Computed values

Task: estimate the PBE result for zinc-blende CdSe(110) (8.8 Å thick film).
Answer: electron affinity (EA) 4.4 eV
In experiments on CdSe (wurtzite, P63mc), the electron affinity is 4.95 eV (300 K).

Q: What does PBEsol give for Na6ZnSe4 [P63mc]?
A: The average volume per atom is 24 Å^3/atom.

Task: estimate the PBE result for a neutral vacancy on the oxygen sublattice (2-fold site) in γ-Ca3P2O8 (52 atoms per supercell).
Answer: calculated widest gap in the density of states around EF 4.254 eV and calculated HOMO-LUMO energy gap ΔEHL 4.254 eV

Task: estimate the PBE result for tetragonal Fe2Co3(001) [I4/mmm, tetragonal] (14.2 Å thick film).
Answer: mean density of states in a window of roughly ±0.2 eV centred on EF 0.664 states/eV per atom, spin polarization ratio near the Fermi energy -56.69 % and maximum atom-resolved spin moment 2.701 Bohr magnetons

Task: estimate the PBE result for cubic InN(110) (3.5 Å thick film).
Answer: valence band maximum below the vacuum level 5.3 eV

Q: What does r2SCAN give for selenium replacing sulfur (next to 5 Zr) in tetragonal HfZr3Si4S4 [I4mm, tetragonal] (on 1 of 8 sublattice sites)?
A: The substitution energy E_sub is 0.6 eV.

Q: What does PBE+D3(BJ) give for chlorine replacing oxygen (site 4 of 4) in monoclinic Mg7ZnO8 [P2/m, monoclinic] (Cl doping level: 12.5%)?
A: The calculated widest gap in the density of states around EF is 0.743 eV and the calculated HOMO-LUMO energy gap ΔEHL is 0.000 eV.

Q: What does LDA give for ferroelectric LiTaO3 [R3c]?
A: The C44 is 102.5 GPa, the νH is 0.225, the longitudinal sound velocity vl (polycrystalline) is 5.886 km/s, the shear sound speed (polycrystalline) is 3.508 km/s and the θD from the mean sound velocity is 533.8 K.
Measurements on LiTaO3 (R3c) find a C44 of 95.21 GPa (296 K, ultrasonic velocities), a Poisson's ratio of 0.207 (trigonal, 298 K, Hill average of measured adiabatic single-crystal elastic constants), a longitudinal speed of sound of 6.16 km/s, a transverse speed of sound of 3.6 km/s and a Debye temperature of 452 K (diffraction, tantalum-rich crystal, X-ray Debye-Waller factor).